compound	symmetry	theory	remark	bulk modulus [GPa]	experiment
Hg3ZnSe2Te2	Cm	Stillinger-Weber (force field)	-	51	-
Al1 Mo6 Pt1	Pm3̄	PET-OMat-S (machine-learned potential)	-	218	-
Pb2 S2 Se1 Sn1	Cm	SevenNet-0 (machine-learned potential)	-	42	-
Ge1 S2 Se2 Sn1	Pm	PBE+D3(BJ)	-	38	-
cubic BaSnO₃	Pm3̄m	r2SCAN meta-GGA	-	164	bulk modulus = 145.8 GPa (polycrystal, 95% dense, ultrasonic pulse-echo)
Bi3 Ga2 In1	P3m1	DFT (PBEsol)	-	40	-
LaY5Al2O12	Cm	SevenNet-0 (machine-learned potential)	-	130	-
Ag5 Cu1 Sn2	Pm	MACE-MPA-0 (machine-learned potential)	-	68	-
AlIn2Ga3Sb6	P31m	DFT (PBEsol)	-	48	-
gray As	R-3m	PET-OMAD-S+D3(BJ) (machine-learned potential)	-	71	bulk modulus = 63.1 GPa (298 K)
Al1 N4 Sc2 Y1	P1	MACE-MPA-0 (machine-learned potential)	-	147	-
Ca1 Mg4 Sr1	P6₃mc	MACE-MPA-0 (machine-learned potential)	-	28	-
TaNS	P4/nmm	DFT (PBEsol)	-	223	-
Hf1 N3 Ti1 V1	P3m1	DFT (PBE)	doubtful	267	-
Co3 Fe2 Ni1 O8	R3̄m	PET-OMat-S (machine-learned potential)	-	170	-
Si2 Ti1 Zr1	Pmc2₁	PET-MAD-S 1.6 (machine-learned potential)	-	134	-
diamond-cubic Ge	Fd3̄m	AM05	-	66	bulk modulus = 77 GPa (diamond cubic)
Mo1 Si8 W3	Cmmm	PET-OMAD-S (machine-learned potential)	-	212	-
Cd2 S4 Se1 Zn3	R3m	PET-MAD-S 1.6 (machine-learned potential)	-	64	-
zinc-blende InAs	F4̄3m	PET-OMat-S (machine-learned potential)	-	49	bulk modulus = 59.2 GPa (4-coordinated)
Cs3KAg2SbBi	Pm	PET-MAD-S 1.6 (machine-learned potential)	-	15	-
PbCdSe2	Pmn21	DFT (PBEsol)	-	47	-
Hf1 O8 Si2 Sn1	I4̄	MACE-MPA-0 (machine-learned potential)	-	215	-
Hf1 Nb3 O8	Pmmm	PET-OMat-S (machine-learned potential)	-	216	-
Ga2 In2 S1 Se3	P3m1	PBE+D3(BJ)	-	29	-
Br8 Cd1 Li6	Fm3̄m	SevenNet-l3i5+D3(BJ) (machine-learned potential)	-	29	-
C1 Mo3 N1 Ti1	Imm2	MACE-MPA-0 (machine-learned potential)	-	207	-
O1 Zn1	F4̄3m	PET-OMat-S (machine-learned potential)	-	128	O1 Zn1 (P63mc): bulk modulus = 143 GPa
Al4Sb3As	P-43m	PBE+D3(BJ)	-	58	-
Al1 In1 N3 Sc1	P3m1	DFT (PBEsol)	-	213	-
C2 Si1 Zr1	R3m	SevenNet-0 (machine-learned potential)	doubtful: the cell is unstable against strain in DFT	175	-
As3 Ga1 In4 Sb2	Cm	PET-OMat-S (machine-learned potential)	-	45	-